Computed values

PBEsol run on PbGe₃Te₈ (P422, no. 89) (remark: doubtful: the cell and its end members may not have kept one structure) finished: PbTe₂–GeTe₂ mixing energy (I4/mcm endmembers as reference) = 8.637 meV/atom
PBEsol run on In₂AuAgZr₈ (C2/m, no. 12), +3% biaxial strain in the (001) plane, other dimensions held (remark: without LO-TO splitting) finished: ω_max(Γ) = 198 cm⁻¹
HISS run on BiIrTi₆ (Pm3̄, no. 200), +1.5% biaxial strain in the (001) plane finished: ΔE vs. the undeformed cell = 7.276 meV/atom, avg. in-plane stress (+ = tension) = 4.448 GPa
optB88-vdW run on NbTiCAs (P6̄m2, no. 187) finished: N(E) within ~0.2 eV of EF = 0.328 states/eV per atom
PBEsol run on Bi₃Au₄Sr₄Sb (P4̄3m, no. 215) finished: V/N = 29 Å³/atom
mBEEF run on ReAgO₄ (I4̄, no. 82) finished: heat of formation = -1.3 eV/atom [observed: ReAgO4 (I41/a): formation enthalpy = -735.8 kJ/mol, or -1.271 eV/atom (evaluated thermochemical data)]
PBEsol run on Al₂LiY₃ (P4/mmm, no. 123) finished: V/N = 23 Å³/atom
PBEsol run on AlY₃C (Pm3̄m, no. 221) finished: incompressibility = 83 GPa
HSE06+D3 run on H (Pa-3), at 4 GPa (remark: doubtful: two programs disagree under rVV10) finished: V/N = 6 Å³/atom
LDA run on Li2ZnBr2Cl2 (Cmm2) finished: hole conductivity effective mass (directional harmonic mean) = 0.901 m0, Hill shear modulus = 7.51 GPa, Young's modulus (Voigt–Reuss–Hill average) = 20.15 GPa, maximum zone-centre vibrational frequency of the computational cell = 402.9 cm⁻¹, isotropic Poisson ratio (VRH) = 0.341, aggregate compressional wave velocity VP = 3.103 km s⁻¹
HISS+SOC run on Al5P3Sb2 (R3m), -4.5% biaxial strain in the (10-10) plane finished: theoretical VBM–CBM gap = 0.2 eV
AM05 run on InAu₅P (P4/mmm, no. 123) finished: V/N = 18 Å³/atom
PET-OMAD-S (machine-learned potential) run on NiZr₃O (Cmcm, no. 63) finished: lowest zone-center optical phonon frequency (negative if imaginary) = 87.15 cm⁻¹
r²SCAN+SOC run on LaAcCs₂S₄ (P2/m, no. 10) (remark: doubtful) finished: hole conductivity effective mass (directional harmonic mean) = 0.828 m0
EV93 run on Cu₂ScLaO₄ (P3̄m1, no. 164) finished: theoretical VBM–CBM gap = 2.3 eV
r2SCAN run on WLi₂NaO₃F₃ (R3, no. 146) finished: electron effective mass = 5.07 m0
HISS run on AlCuNiIr (F4̄3m, no. 216) finished: V/N = 12 Å³/atom
LDA run on Cd₄S₂SeTe (I4̄, no. 82) finished: Debye temperature from elastic wave velocities = 196.2 K
r2SCAN run on AlAg₂MgBa (I4̄m2, no. 119) finished: c-axis resistivity scaling figure of merit (ρ0λ) = 31.62 10⁻¹⁶ Ω m²
DD-r²SCANH run on ZnCdMgO₃ (P3m1, no. 156), +1.5% uniaxial strain along [1-100], other dimensions held finished: theoretical VBM–CBM gap = 2.3 eV
r2SCAN run on TlMgNaF₄ (I4mm, no. 107) finished: density ρ = 5.154 g/cm³, mean NN distance = 2.124 Å, unit-cell parameter a = 3.926 Å, cell length c = 13.70 Å, average Na-site bond length (9 nearest neighbors) = 2.679 Å
PET-OMat-S (machine-learned potential) run on cubic ZrMnF₆, +0.5% biaxial strain in the (001) plane finished: ΔE vs. the undeformed cell = 0.483 meV/atom, avg. in-plane stress (+ = tension) = 0.842 GPa
HSE06 run on WMoNaK₃O₈ (P3m1, no. 156), +1% uniaxial strain along [11-20] finished: density ρ = 3.663 g/cm³, mean strain normal to the load axis = -0.219 %
r2SCAN run on In₂Pd₃W (P4/mmm, no. 123) (remark: without LO-TO splitting) finished: ω_max(Γ) = 176 cm⁻¹